Simulation summary

TlAlO2 [Fd-3m]
functional: TASK
calculated band gap: 3.38 eV

Re-Fe-Pt compound Re$_3$Fe$_3$Pt$_2$ [Amm2], -1.5% axial strain in the [001] direction
functional: PBEsol
calculated band gap: 0.00 eV

ZrSi$_2$N$_4$ [R3m]
functional: LDA
calculated band gap: 2.17 eV

In$_4$AlP$_4$As [Imm2]
functional: PBE
calculated band gap: 0.56 eV

Pd6AlBBi [P-6]
functional: WC
calculated band gap: 0.00 eV

rhombohedral cesium germanium tribromide, shear strain of +2.25% between the [0001] and [11$\bar{2}$0] directions
functional: HSE06@PBE
calculated band gap: 0.96 eV

LaYO$_3$ (lanthanum yttrium oxide) [P3m1], ε$_{biax}$ = +2.25% in the (10$\bar{1}$0) plane
functional: HSE06@PBE
calculated band gap: 5.88 eV

magnesium zinc oxide MgZnO$_2$ [P$\bar{4}$m2], under biaxial strain of -2.4% in the (110) plane, other dimensions fixed
functional: r²SCAN
calculated band gap: 2.63 eV
experiment: MgZnO2 (alloy, P63mc): band gap = 4.5 eV (film)

barium hafnium zirconium oxide Ba$_3$HfZr$_2$O$_9$ [Cmmm], ε$_{biax}$ = -1.5% in the (001) plane
functional: PBEsol
calculated band gap: 3.19 eV

barium zirconium titanium oxide Ba$_3$ZrTi$_2$O$_9$ [P4mm], uniaxial strain ∥ [100]: +3%, transverse dimensions constant
functional: PBEsol
calculated band gap: 1.70 eV

V-Ru-Fe compound V$_2$RuFe [P4/mmm], ε$_{biax}$ = +1.6% in the (100) plane
functional: RPBE
calculated band gap: 0.00 eV

magnesium zinc oxide Mg$_3$ZnO$_4$ [P4/mmm]
functional: PBE+D3
calculated band gap: 2.62 eV

Si$_2$P$_2$O [Cmc2$_1$], under biaxial strain of +2% in the (001) plane, other dimensions fixed
functional: HSE06
calculated band gap: 2.41 eV

barium zirconium tin oxide Ba$_2$ZrSnO$_6$ [Fm$\bar{3}$m]
functional: PBE0
calculated band gap: 6.15 eV
experiment: BaZr0.5Sn0.5O3 (alloy, Pm-3m): band gap = 4.2 eV (UV-vis diffuse reflectance at room temperature)

Ag3Bi2SbS6 [P-3m1], at 6 GPa
functional: PBE
remark: doubtful: the gap is so narrow that the bands may be crossed or inverted
calculated band gap: 0.06 eV

Li9P2N [R-3m], +3% biaxial strain in the (10-10) plane
functional: GW (G0W0@PBEsol)
calculated band gap: 1.75 eV

AlBNAs [P$\bar{6}$m2]
functional: PBE+D3(BJ)
calculated band gap: 0.56 eV

tungsten molybdenum nitride WMoN$_2$ [Imm2]
functional: AM05
calculated band gap: 0.00 eV

Ga$_2$Al$_2$AsSb$_3$ [P$\bar{4}$m2]
functional: PBEsol
calculated band gap: 0.44 eV

sinoite (disilicon dinitride oxide), ε$_{biax}$ = -1.2% in the (010) plane
functional: mBJ
calculated band gap: 6.98 eV

CaMgNH [I4$_1$md], ε$_{biax}$ = +0.75% in the (100) plane
functional: PBE+D3(BJ)
calculated band gap: 1.54 eV

lanthanum lutetium fluoride LaLuF$_6$ [P2/m]
functional: optB88-vdW
calculated band gap: 6.41 eV

zirconium tin telluride ZrSnTe$_4$, 2D sheet
functional: WC
calculated band gap: 0.00 eV

As8Te9 [R-3m], -0.5% biaxial strain in the (0001) plane
functional: PBE+D4
calculated band gap: 0.00 eV